When AgReO4 (I-4) is calculated with DFT (PBEsol), the min. optical phonon freq. at Γ (imag. as negative) is 31.94 1/cm, the mean electronic dielectric constant ε$_∞$ is 2.616, the long-wavelength refractive index n$_∞$ averaged over polarisation directions is 1.617 and the Δn (n$_e$ − n$_o$) is 0.024.

We ran HISS on Mn$_5$Si (R32, No. 155) (remark: doubtful; without LO-TO splitting) and found that its highest Γ-point phonon frequency is 229 1/cm.

When BaCaMgAu$_2$ (I$\bar{4}$m2, No. 119) is calculated with LDA+SOC (remark: doubtful: it includes the strain energy of another functional's geometry), the ΔE$_f$ is -0.60 eV/atom.

When BaFe2Si2N (I4/mmm) is calculated with HSE06 hybrid DFT, the magnetic moment is 0.85 μB per atom.

We ran DFT (PBEsol) on AgAuAl$_2$Se$_4$ (I$\bar{4}$, No. 82) and found that its direction-averaged hole mass m$_h$ (harmonic mean) is 0.220 m_0 and its maximum phonon frequency at Γ (simulation cell) is 347.3 1/cm.

When CsNa$_2$P (Pmmn, No. 59) is calculated with HSE06 hybrid DFT, the theoretical energy band gap is 0.93 eV.

We ran r2SCAN meta-GGA on TlSiP (R3m, No. 160) and found that its elastic stiffness coefficient c$_{44}$ is 31.71 GPa, its isotropic Poisson ratio (VRH) is 0.256, its v$_L$ (polycrystal) is 4.398 km s⁻¹, its polycrystalline transverse sound velocity is 2.519 km s⁻¹ and its Θ$_D$ (elastic) is 286.4 K.

When NbVO$_5$ (Pnma, No. 62) is calculated with HSE06 hybrid DFT, the theoretical lowest direct bandgap is 3.404 eV.

When SrMgTiPt$_2$ (I$\bar{4}$m2, No. 119) is calculated with HSE12s, the density of states N(E) averaged over approximately E$_F$ ± 0.2 eV is 0.592 states/eV per atom.

When Sn$_3$Ge$_2$SiN$_8$ (R3m, No. 160) (at a pressure of 6 GPa) is calculated with r2SCAN meta-GGA, the cell length a is 6.004 Å, the lattice parameter c is 14.69 Å, the density ρ is 6.970 g/cm^3, the mean nearest-neighbour (NN) spacing is 1.912 Å, the shortest N nearest-neighbour distance is 1.769 Å and the maximum first-shell bond length around nitrogen is 2.128 Å.

We ran PET-OMAD-S+D3(BJ) (machine-learned potential) on gamma′-GaSe (at a pressure of 2 GPa) and found that its V/N is 22.0 Å³/atom. Experiment gives GaSe (P63/mmc) at ambient pressure a volume of 24.24 Å³/atom (diffraction).

We ran DFT (PBEsol) on Ag$_3$InGa$_2$O$_6$ (C2/m, No. 12) and found that its bulk modulus is 143 GPa.

We ran MACE-MPA-0 (machine-learned potential) on V$_7$Rh (Im$\bar{3}$m, No. 229) and found that its v$_L$ (polycrystal) is 6.290 km s⁻¹, its polycrystalline transverse sound velocity is 2.892 km s⁻¹ and its Θ$_D$ (elastic) is 407.9 K.

We ran DFT (PBEsol) on Fe$_8$Co$_2$InSn (I4/mmm, No. 139) and found that its polycrystalline transverse sound velocity is 2.902 km s⁻¹ and its Θ$_D$ (elastic) is 418.1 K.

We ran DFT (PBEsol) on TaTiSi (Cmcm, No. 63) and found that its ΔE$_f$ is -0.55 eV/atom.

We ran TM on La$_6$As$_2$SbBi$_2$P (C2/m, No. 12) and found that its density of states N(E) averaged over approximately E$_F$ ± 0.4 eV is 0.224 states/eV per atom.